Calculated properties

formula	space group	case	method	result	experiment
SrZn2Sb2	P-3m1	at 8 GPa	DFT-PBEsol	volumetric strain -11.83 %	-
cubic AlCu	Pm-3m	-	DFT-PBEsol	atomic volume 13 Å³ per atom	AlCu (C2/m): volume = 14.03 Å³/atom (diffraction)
monoclinic Ag2MnGeO4	Pc	-	DFT-r2SCAN	largest on-site spin moment 4.470 μ_B	-
monoclinic YGaAlN3	P21	-	SevenNet-l3i5 (machine-learned potential)	ΔEf -1.1 eV/atom	-